- MgCuO3 (R-3): HSE total magnetic moment per atom 0.2 μ_B/atom
- PdAuAgBi (R-3m), at p = 20 GPa: DFT-LDA electronic density of states near the Fermi level (within about 0.2 eV) 0.252 states/eV per atom
- MnPSe<sub>3</sub> (C2/m), keeping the MnPTe<sub>3</sub> lattice: rev-vdW-DF2 average nearest-neighbor distance 2.343 Å, average distance from the Se site to its first coordination shell 2.498 Å
- BiSe (Fm-3m): PW91 electronic density of states near the Fermi level (within about 0.2 eV) 0.748 states/eV per atom, average Fermi velocity 9.465 10⁵ m/s, stiffness matrix element C11 110.0 GPa, stiffness matrix element C12 29.79 GPa, stiffness matrix element C44 -6.40 GPa
- Sn<sub>3</sub>Se<sub>4</sub>S<sub>2</sub>, 2D slab, -1% in-plane uniaxial strain perpendicular to the shortest lattice vector: r²SCAN theoretical band-gap energy 1.3 eV
- α-Si3N4 (P31c), +2.4% biaxial strain in the (0001) plane: DFT-LDA (remark: doubtful) hole effective mass (harmonic mean over directions) 1.242 m₀
- Cd4SSeTe2 (P3m1), +2% uniaxial strain along [0001], other dimensions held: Stillinger-Weber (force field) strain-induced change in total energy 3.304 meV/atom, uniaxial stress (+ tensile, − compressive) 1.749 GPa
- Ca2Cu6P5 (I4/mmm), +2% biaxial strain in the (001) plane: GGA-PBE (remark: doubtful) average in-plane stress (tensile positive) 2.935 GPa
- Nb<sub>4</sub>CN<sub>3</sub> (R-3m): PET-OMAD-S (machine-learned potential) compression modulus 285 GPa
- MoSb<sub>2</sub> (Pnnm): GGA-PBEsol a 6.290 Å, b lattice parameter 6.869 Å, c 3.168 Å, mass density 8.238 g/cc, average nearest-neighbor distance 2.692 Å, minimum distance from Sb to its nearest neighbors 2.692 Å
- Sr2SCl2 (Ibam): PET-MAD-S 1.6+D3(BJ) (machine-learned potential) E<sub>form</sub> -2.6 eV per atom
- Co<sub>3</sub>Au<sub>3</sub>Sn<sub>2</sub> (P-6m2): MS2 total magnetic moment per atom 0.6 μ_B/atom
- alpha-cristobalite SiO2 (P41212), -1.5% uniaxial strain along [001], other dimensions held: Vashishta (force field) (remark: without LO-TO splitting) ω<sub>max</sub>(Γ) 597 cm-1 [observed: unstrained SiO2 (P41212): highest zone-centre phonon 1196 cm⁻¹ (powder, infrared spectroscopy)]
- CsKRuF<sub>6</sub> (F-43m): DFT-LDA total magnetic moment per atom 0.2 μ_B/atom
- PbSb2O6 (P-31m), +2.4% biaxial strain in the (10-10) plane: rev-vdW-DF2 atomic volume 16 Å^3/atom [observed: unstrained PbSb2O6 (P-31m): volume 14.54 Å³/atom (diffraction)]
- InVSi2O6 (C2/c): PBE+U a 9.971 Å, b lattice parameter 9.326 Å, c 5.457 Å, conventional unit-cell parameter β 103.7 deg
- ordered Hg<sub>0.5</sub>Zn<sub>0.5</sub>Te (R3m), (0001) in-plane biaxial strain of -1.2%: GGA-PBEsol (remark: without LO-TO splitting) ω<sub>max</sub>(Γ) 176 cm-1
- Hf2P2S (P-3m1): PET-OMat-S+D3(BJ) (machine-learned potential) (remark: without LO-TO splitting) ω<sub>max</sub>(Γ) 333 cm-1
- RbLaZr2S6 (P4/mmm): GGA-PBE (remark: doubtful: the gap is so narrow that the bands may be inverted) hole effective mass (harmonic mean over directions) 0.703 m₀
- antifluorite Li<sub>2</sub>Se: vdW-DF-C09 (remark: without LO-TO splitting) ω<sub>max</sub>(Γ) 370 cm-1
- GeSi<sub>5</sub>C<sub>5</sub>Sn (R3), (0001) in-plane biaxial strain of +1%: GGA-PBE conduction-band effective mass 0.36 m₀
- Heusler FeCo<sub>2</sub>In (Fm-3m), (001) in-plane biaxial strain of -1.5%: PET-OMat-S (machine-learned potential) strain-induced change in total energy 2.572 meV/atom, average in-plane stress (tensile positive) -2.014 GPa
- ordered MgS<sub>0.5</sub>Se<sub>0.5</sub> (F-43m): WC theoretical band-gap energy 2.6 eV
- ordered BaSc<sub>2</sub>Hf<sub>0.5</sub>Zr<sub>0.5</sub>O<sub>6</sub> (Pm): GGA-PBEsol atomic volume 13 Å^3/atom
- zincblende CdSe, uniaxially strained by +3% along [001]: r²SCAN atomic volume 29 Å^3/atom [observed: unstrained CdSe (P63mc): volume 28.05 Å³/atom (diffraction)]
- Ba2LaRuO6 (C2/m): r²SCAN atomic volume 16 Å^3/atom [observed: Ba2LaRuO6 (P-1): volume 15.59 Å³/atom (diffraction)]
- skippenite (Bi<sub>2</sub>Se<sub>2</sub>Te), uniaxial [11-20] strain of +1.6%, laterally clamped: GFN1-xTB (tight binding) strain-induced change in total energy 1.427 meV/atom, uniaxial stress (+ tensile, − compressive) 1.043 GPa
- Al<sub>2</sub>AsN (Cm), (010) in-plane biaxial strain of +0.5%: SevenNet-l3i5 (machine-learned potential) atomic volume 16 Å^3/atom
- LiH (Fm-3m): GGA-PBE Poisson's ratio (Voigt–Reuss–Hill average) 0.063, longitudinal sound speed in the polycrystalline material 10.76 km s⁻¹, transverse acoustic velocity v<sub>T</sub> in polycrystalline form 7.344 km s⁻¹, Debye temperature (elastic) 1183 K [observed: Poisson's ratio 0.089 (powder, ultrasonic pulse-echo), longitudinal speed of sound 10.67 km/s (polycrystal, 298 K, 6Li isotope, ultrasound), transverse speed of sound 6.7 km/s (polycrystal, 298 K, 7Li isotope, shock waves), Debye temperature 1190 K (calorimetric, 7Li isotope, low-temperature value)]
- ordered W<sub>0.5</sub>Mo<sub>0.5</sub>STe (P-6m2), +1.5% shear deformation between [11-20] and [0001]: PBE+D3(BJ) lowest zone-centre optic mode frequency (negative when imaginary) 29.41 cm-1
- orthorhombic Ag<sub>3</sub>Sn, (010) in-plane biaxial strain of +0.8%: GGA-PBE a 4.936 Å, b lattice parameter 6.014 Å, c 5.276 Å, mass density 9.380 g/cc, average nearest-neighbor distance 2.985 Å, minimum distance from Ag to its nearest neighbors 2.978 Å [observed: Ag3Sn (Pmmn): a = 2.99, c = 4.81 Å (on the paper's own axes); unstrained Ag3Sn (Cu3Ti type (oP8), Pmmn): density 9.93 g/cm³]
- ordered Sn<sub>0.25</sub>Si<sub>0.75</sub>S<sub>2</sub> (C2): PW91 hole effective mass (harmonic mean over directions) 1.698 m₀